Computed values

According to HSE06, the (112̄0) facet of rhombohedral Pb₃Sn₂STe₄ in R3m (6.7 Å thick film) has a theoretical smallest valence-to-conduction band gap at the same k-point of 0.838 eV.
At the HISS level, an ultrathin sheet of monoclinic Ge₂ZrF₈ in C2/m (3-layer-thick film) shows a theoretical smallest valence-to-conduction band gap at the same k-point of 6.488 eV.
According to r2SCAN+D4, orthorhombic CdZn₂Te₃ in Imm2 has a theoretical smallest valence-to-conduction band gap at the same k-point of 1.537 eV.
At the HSE06+D3(BJ) level, monoclinic ordered Hf₀.₆Zr₀.₄SSe in Cm shows a theoretical smallest valence-to-conduction band gap at the same k-point of 1.391 eV and a directionally averaged hole effective mass (harmonic mean) of 0.304 mₑ.
At the HISS+SOC level, tetragonal Hf₂Pt₂AlSb in I4̄2d shows a theoretical smallest valence-to-conduction band gap at the same k-point of 1.301 eV and a directionally averaged hole effective mass (harmonic mean) of 0.408 mₑ.
According to HSE06, a (001) thin film of ordered Cd₀.₅Hg₀.₅Te (about 12 Å thick, orientation given in the ordered crystal's axes, with selenium in place of the outermost tellurium) has a theoretical smallest valence-to-conduction band gap at the same k-point of 1.341 eV.
According to LDA, the (100) facet of stishovite (SiO₂) (8.4 Å thick film) has a theoretical smallest valence-to-conduction band gap at the same k-point of 4.809 eV. In experiments on bulk SiO2 (P42/mnm), the optical gap is 8.75 eV (single crystal, 290 K, optical absorption threshold).
According to r2SCAN+rVV10, an ultrathin sheet of orthorhombic AuInTe₂ in Pccm (thickness 1 layer) has a theoretical smallest valence-to-conduction band gap at the same k-point of 2.204 eV.
At the GW (G0W0@PBEsol) level, the (100) facet of orthorhombic AgAlO₂ in Pna2₁ (8.0 Å thick film) shows a theoretical smallest valence-to-conduction band gap at the same k-point of 3.346 eV.
According to HSE06, the (100) facet of tetragonal GaMoO₄F in P4/nmm (10.2 Å thick film) has a theoretical smallest valence-to-conduction band gap at the same k-point of 4.599 eV.
At the PBEsol level, the (11-20) surface of LaPbSbO6 in P312 (10.9 Å film) shows a theoretical smallest valence-to-conduction band gap at the same k-point of 1.696 eV.
At the HSE06 level, monoclinic MgBeCd₂Te₄ in Cm shows a theoretical smallest valence-to-conduction band gap at the same k-point of 2.219 eV.
According to HSE06@PBE, the (101) facet of TlSe-type TlS (5.1 Å thick film) has a theoretical smallest valence-to-conduction band gap at the same k-point of 2.296 eV. Experiment gives TlS (TlS II, α-NaFeO2 type, R-3m) an optical gap of 1.0 eV (298 K, high-pressure phase retained at ambient pressure, uncertainty 0.1 eV, optical absorption).
According to HSE06, the (112̄0) facet of trigonal RbScGeBr₆ in P312 (3.5 Å thick film) has a theoretical smallest valence-to-conduction band gap at the same k-point of 3.682 eV.
According to HSE06+D3(BJ), an ultrathin sheet of monoclinic GaS in C2/m (3-layer-thick film) has a theoretical smallest valence-to-conduction band gap at the same k-point of 2.941 eV and a directionally averaged hole effective mass (harmonic mean) of 1.698 mₑ. When bulk GaS (phase not stated) is measured, the smallest direct gap is 3.05 eV (single crystal, 77 K).
According to evGW0@r2SCAN, LiH2N in C2/c has a theoretical smallest valence-to-conduction band gap at the same k-point of 5.472 eV.
According to HSE06, the (112̄0) facet of rhombohedral ordered Cd₀.₈Zn₀.₂Se₀.₂Te₀.₈ in R3m (6.7 Å thick film) has a theoretical smallest valence-to-conduction band gap at the same k-point of 2.278 eV.
According to HSE06, rhombohedral K₂Na₂HgAs₂ in R3̄m has a theoretical smallest valence-to-conduction band gap at the same k-point of 1.280 eV.
According to HSE12, the (100) facet of tetragonal InGa₂As₂Sb in I4̄m2 (8.4 Å thick film) has a theoretical smallest valence-to-conduction band gap at the same k-point of 1.465 eV.
At the r2SCAN level, an ultrathin sheet of monoclinic ZrSn₂SSe₅ in Cm (2-layer-thick film) shows a theoretical smallest valence-to-conduction band gap at the same k-point of 1.014 eV.
At the r2SCAN+SOC level, the (110) facet of tetragonal In₂PBi in I4̄2d (8.9 Å thick film) shows a theoretical smallest valence-to-conduction band gap at the same k-point of 0.713 eV.
At the r2SCAN level, the (001) facet of orthorhombic TlI₃ in Pnma (9.6 Å thick film) shows a theoretical smallest valence-to-conduction band gap at the same k-point of 2.050 eV.
At the N12 level, monoclinic LiTlHgTe₂ in C2/m shows a theoretical smallest valence-to-conduction band gap at the same k-point of 0.766 eV.
According to r2SCAN, the (100) facet of orthorhombic MgZn₂Se₂Te in Imm2 (8.3 Å thick film) has a theoretical smallest valence-to-conduction band gap at the same k-point of 2.699 eV.